Simulation summary

| formula | symmetry | functional | result | experiment |
|---|---|---|---|---|
| PdSn4P2 | #10 | r2SCAN+rVV10 | ρλ along the worst axis 50.8 ×10⁻¹⁶ Ω m² | - |
| CrP4 | C2/c | r²SCAN | first-order pressure coefficient of the electronic gap -25.9 meV/GPa; calculated band gap volume deformation potential 2.28 eV; calculated V(∂E_g^dir/∂V) 1.43 eV; normalized volume derivative of the magnetic moment, (V/M)(dM/dV) 2.72; modulus of hydrostatic compression 88.1 GPa | bulk modulus 132.3 GPa (powder, X-ray diffraction in a diamond anvil cell) |
| LaCuTa2O7Cl | #123 | r²SCAN | V_zz at the La nucleus 3.06 ×10²¹ V/m²; EFG asymmetry parameter η at the La site 0.00; unsigned quadrupole coupling constant (QCC) of La 15.3 MHz; highest ν_NQR(La) 3.27 MHz; V_zz at the Cu nucleus 9.93 ×10²¹ V/m²; EFG asymmetry parameter η at the Cu site 0.03 | - |
| KTaWO6 | #46 | r²SCAN | 2p-projected electron count per O site in the occupied bands 4.9; occupied O 2p band center relative to the valence band maximum -2.18 eV | - |
| Ti4Ni3Zn | #166 | r²SCAN | mean Ti Bader volume 10.6 Å^3; mean Ni Bader volume 17.6 Å^3; mean Zn Bader volume 15.8 Å^3 | - |
| BaY2Se4 | #62 | r2SCAN+rVV10 | electron effective mass along the b axis 0.29 m_e; electron effective mass along c 0.64 m_e; m_e* along a 1.1 m_e | - |
| VRhGa | P63/mmc | r²SCAN | 3d-projected electron count per V site in the occupied bands 3.9; DOS-weighted average of E − E_F over occupied V 3d states -1.76 eV; 4d-projected electron count per Rh site in the occupied bands 8.4; DOS-weighted average of E − E_F over occupied Rh 4d states -3.06 eV; 4s-projected electron count per Ga site in the occupied bands 1.1; DOS-weighted average of E − E_F over occupied Ga 4s states -7.67 eV | - |
| Ca3Sb2 | P-3m1 | r2SCAN + spin-orbit coupling | VB spin splitting 0.00 meV; linear-in-k valence-band spin-splitting parameter 0.00 eV Å; spin splitting Δ_CB 0.00 meV; k-linear conduction-band spin-splitting coefficient 0.00 eV Å | - |